CoCuAl3 (I4mm) | r2SCAN (remark: doubtful: a missing or small moment may come from starting with too little spin, or none) | crystallographic density D_x: 5.271 g/cc | ⟨d_NN⟩: 2.488 angstrom | a-axis lattice constant: 2.859 angstrom | lattice constant c: 15.68 angstrom | ⟨d⟩ from the Co site to its 14 NNs: 2.666 angstrom
Pd₂AlSi (#14) | r2SCAN | crystallographic density D_x: 7.398 g/cc | ⟨d_NN⟩: 2.456 angstrom | a-axis lattice constant: 6.721 angstrom | lattice constant b: 6.331 angstrom | lattice constant c: 5.653 angstrom | β angle of the conventional unit cell: 90.02 deg
Sr2TiRuO6 (P4/mmm), P4/mmm order with 33% unlike pairs | r2SCAN | crystallographic density D_x: 5.831 g/cc | ⟨d_NN⟩: 2.105 angstrom
K3ScF6 (I4/m) | HSE06 | crystallographic density D_x: 2.594 g/cc | ⟨d_NN⟩: 2.216 angstrom | a-axis lattice constant: 6.239 angstrom | lattice constant c: 9.087 angstrom | ⟨d⟩ from the Sc site to its 6 NNs: 2.018 angstrom
Cu₈InSn₂ (#12) | PBEsol | crystallographic density D_x: 9.132 g/cc | ⟨d_NN⟩: 2.592 angstrom | a-axis lattice constant: 14.56 angstrom | lattice constant b: 3.690 angstrom | lattice constant c: 6.103 angstrom | β angle of the conventional unit cell: 107.3 deg
Bi3RuSc2O9 (P-3m1) | r2SCAN | crystallographic density D_x: 8.083 g/cc | ⟨d_NN⟩: 2.113 angstrom | a-axis lattice constant: 5.702 angstrom | lattice constant c: 7.018 angstrom | ⟨d⟩ from the Sc site to its 6 NNs: 2.073 angstrom
L12 NbRu₃, +2.4% strain applied along the [110] axis | r2SCAN | crystallographic density D_x: 11.20 g/cc | ⟨d_NN⟩: 2.737 angstrom | minimum first-shell distance around Nb: 2.737 angstrom | distance from niobium to the furthest atom in its first coordination sphere: 2.806 angstrom | average Poisson strain: -0.708 %
TeOCl4 (I4/m) | r2SCAN+rVV10 | crystallographic density D_x: 3.367 g/cc | ⟨d_NN⟩: 2.192 angstrom | a-axis lattice constant: 8.585 angstrom | lattice constant c: 3.819 angstrom | avg. 1NN shell distance (Te site): 1.910 angstrom
Rb₂GeCl₄ (#12) | r2SCAN | crystallographic density D_x: 3.114 g/cc | ⟨d_NN⟩: 2.859 angstrom | a-axis lattice constant: 12.83 angstrom | lattice constant b: 4.129 angstrom | lattice constant c: 8.597 angstrom | β angle of the conventional unit cell: 115.6 deg
BaLa₂Pt (#166) | PBEsol | crystallographic density D_x: 6.554 g/cc | ⟨d_NN⟩: 3.226 angstrom | a-axis lattice constant: 4.226 angstrom | lattice constant c: 29.98 angstrom | ⟨d⟩ from the Pt site to its 6 NNs: 2.895 angstrom
Sc₂MnCuSi₄ (#38) | PBEsol | crystallographic density D_x: 4.429 g/cc | ⟨d_NN⟩: 2.408 angstrom | a-axis lattice constant: 3.743 angstrom | lattice constant b: 3.679 angstrom | lattice constant c: 17.46 angstrom | avg. 1NN shell distance (Sc site): 3.013 angstrom
TlMnF6 (R-3) | PBEsol | crystallographic density D_x: 5.159 g/cc | ⟨d_NN⟩: 1.888 angstrom | a-axis lattice constant: 5.385 angstrom | lattice constant c: 14.35 angstrom | ⟨d⟩ from the Mn site to its 6 NNs: 1.825 angstrom
SbNO₂Cl₆ (#65) | r2SCAN+D3(BJ) (remark: doubtful) | crystallographic density D_x: 2.671 g/cc
PtIn₃ (#139) | r2SCAN | crystallographic density D_x: 10.72 g/cc | ⟨d_NN⟩: 3.087 angstrom | a-axis lattice constant: 4.384 angstrom | lattice constant c: 8.695 angstrom | ⟨d⟩ from the In site to its 12 NNs: 3.092 angstrom
Au₂Ga₂C₃ (#160) | r2SCAN | crystallographic density D_x: 9.487 g/cc | ⟨d_NN⟩: 2.024 angstrom | a-axis lattice constant: 3.438 angstrom | lattice constant c: 29.21 angstrom | avg. 1NN shell distance (Ga site): 2.129 angstrom
MgSiAsP (#5), C2-type ordering | HSE06 | crystallographic density D_x: 2.993 g/cc | ⟨d_NN⟩: 2.354 angstrom | a-axis lattice constant: 8.215 angstrom | lattice constant b: 10.40 angstrom | lattice constant c: 8.223 angstrom | β angle of the conventional unit cell: 90.01 deg
Cd₅S₂Te₃ (#166) | r2SCAN | crystallographic density D_x: 6.722 g/cc | ⟨d_NN⟩: 2.882 angstrom | a-axis lattice constant: 4.121 angstrom | lattice constant c: 50.85 angstrom | ⟨d⟩ from the Cd site to its 6 NNs: 2.924 angstrom
Cd₂LaInSi (#107) | r2SCAN | crystallographic density D_x: 7.036 g/cc | ⟨d_NN⟩: 2.809 angstrom | a-axis lattice constant: 4.492 angstrom | ⟨d⟩ from the Cd site to its 8 NNs: 2.991 angstrom
WTiMo₂O₈ (#8) | r2SCAN | crystallographic density D_x: 6.099 g/cc | ⟨d_NN⟩: 1.892 angstrom | a-axis lattice constant: 12.66 angstrom | lattice constant b: 3.893 angstrom | lattice constant c: 6.522 angstrom | β angle of the conventional unit cell: 110.9 deg
TaPt (#221) | r2SCAN | crystallographic density D_x: 18.53 g/cc | ⟨d_NN⟩: 2.797 angstrom | a-axis lattice constant: 3.230 angstrom | ⟨d⟩ from the Ta site to its 8 NNs: 2.797 angstrom
Co₃CuNi₄ (#123) | PBEsol | crystallographic density D_x: 9.406 g/cc | ⟨d_NN⟩: 2.431 angstrom | a-axis lattice constant: 2.443 angstrom | lattice constant c: 14.05 angstrom | avg. 1NN shell distance (Ni site): 2.502 angstrom
ReCl₄ (#65) | rev-vdW-DF2 | crystallographic density D_x: 4.864 g/cc | ⟨d_NN⟩: 2.338 angstrom | a-axis lattice constant: 7.949 angstrom | lattice constant b: 8.940 angstrom | lattice constant c: 3.152 angstrom | ⟨d⟩ from the Re site to its 6 NNs: 2.367 angstrom
Ti₂MoSeTe₅ (#8) | r2SCAN+rVV10 | crystallographic density D_x: 6.443 g/cc | ⟨d_NN⟩: 2.653 angstrom | a-axis lattice constant: 6.288 angstrom | lattice constant b: 10.90 angstrom | lattice constant c: 7.119 angstrom | β angle of the conventional unit cell: 106.3 deg
B2 RhFe | r2SCAN | crystallographic density D_x: 9.838 g/cc | ⟨d_NN⟩: 2.591 angstrom | a-axis lattice constant: 2.992 angstrom | ⟨d⟩ from the Fe site to its 8 NNs: 2.591 angstrom; vs measured: a = 2.993 Å (diffraction)
B₄AlP₃As₂ (#44) | r2SCAN | crystallographic density D_x: 3.691 g/cc | ⟨d_NN⟩: 2.024 angstrom | a-axis lattice constant: 3.384 angstrom | lattice constant b: 17.09 angstrom | lattice constant c: 4.868 angstrom | ⟨d⟩ from the B site to its 4 NNs: 2.047 angstrom
Ca₂GaTe₄ (#11) | r2SCAN | crystallographic density D_x: 5.000 g/cc | ⟨d_NN⟩: 2.787 angstrom | a-axis lattice constant: 7.817 angstrom | lattice constant b: 6.555 angstrom | lattice constant c: 8.929 angstrom | β angle of the conventional unit cell: 106.5 deg
Pb₂Sn₂MgCdTe₆ (#5) | r2SCAN | crystallographic density D_x: 6.798 g/cc | ⟨d_NN⟩: 3.066 angstrom | a-axis lattice constant: 7.789 angstrom | lattice constant b: 13.34 angstrom | lattice constant c: 7.788 angstrom | β angle of the conventional unit cell: 110.2 deg
Mg5Sn3 (P4/mmm) | r2SCAN | crystallographic density D_x: 4.238 g/cc | ⟨d_NN⟩: 3.172 angstrom | a-axis lattice constant: 3.274 angstrom | lattice constant c: 17.46 angstrom | ⟨d⟩ from the Mg site to its 12 NNs: 3.216 angstrom
CH4As2O (P-421m), at 3 GPa | r2SCAN+D3(BJ) | crystallographic density D_x: 2.941 g/cc | ⟨d_NN⟩: 1.312 angstrom | ⟨d⟩ from the As site to its 2 NNs: 1.658 angstrom
NbSn₂S₂Se₄ (#156) | r2SCAN+D3(BJ) | crystallographic density D_x: 5.501 g/cc | ⟨d_NN⟩: 2.655 angstrom | a-axis lattice constant: 3.603 angstrom | lattice constant c: 19.07 angstrom | ⟨d⟩ from the Sn site to its 6 NNs: 2.711 angstrom
CrPS₂ (#12) | r2SCAN | crystallographic density D_x: 3.310 g/cc | ⟨d_NN⟩: 2.370 angstrom | a-axis lattice constant: 5.862 angstrom | lattice constant b: 3.383 angstrom | lattice constant c: 15.02 angstrom | β angle of the conventional unit cell: 97.57 deg
C2INO (P-1) | r2SCAN+D3(BJ) | crystallographic density D_x: 2.913 g/cc | ⟨d_NN⟩: 1.369 angstrom | a-axis lattice constant: 4.098 angstrom | lattice constant b: 7.172 angstrom | lattice constant c: 7.342 angstrom | avg. 1NN shell distance (I site): 2.118 angstrom